Calculated properties

- K5CaGeO8P [P21]: HSE06 ΔHf -2.1 eV atom⁻¹
- ZnCu2Ge [Fm-3m]: r²SCAN ΔHf 0.1 eV atom⁻¹
- W2TeSe3 [P-6m2]: HSE06+D3 ΔHf -0.4 eV atom⁻¹
- magnesium niobate [Pbcn]: HSE06 ΔHf -2.8 eV atom⁻¹; vs experimental value: formation enthalpy -2576 kJ/mol, or -2.966 eV/atom (powder, DSC heat of reaction of MgO with Nb2O5)
- Ti3Sb [Pm-3n]: PBEsol ΔHf -0.4 eV atom⁻¹
- wolframite-type MgWO4 [P2/c]: r2SCAN+U ΔHf -2.6 eV atom⁻¹; vs experimental value: formation enthalpy -1533.9 kJ/mol (monoclinic, 298 K)
- FeHfSb [F-43m]: r²SCAN ΔHf -0.3 eV atom⁻¹
- MgAg2GeTe4 [I-42m]: r2SCAN+rVV10 ΔHf -0.3 eV atom⁻¹
- Ga2CuAsSe2 [I-4m2]: r²SCAN ΔHf -0.5 eV atom⁻¹
- NaB5C10N5 [Cm]: r²SCAN ΔHf -0.6 eV atom⁻¹
- BiScO4 [P-421m]: r2SCAN+rVV10 ΔHf -2.2 eV atom⁻¹
- LiSi11B6 [Pmna]: r²SCAN ΔHf 0.0 eV atom⁻¹
- Ca2Ge3O8 [R-3m]: HSE06 ΔHf -2.2 eV atom⁻¹
- CsI2Cl5 [P21]: r2SCAN+rVV10 ΔHf -0.9 eV atom⁻¹
- SiSF8 [P-4]: HSE06+D3 ΔHf -2.5 eV atom⁻¹
- BaTaNbO6 [P2/m]: r2SCANh ΔHf -3.2 eV atom⁻¹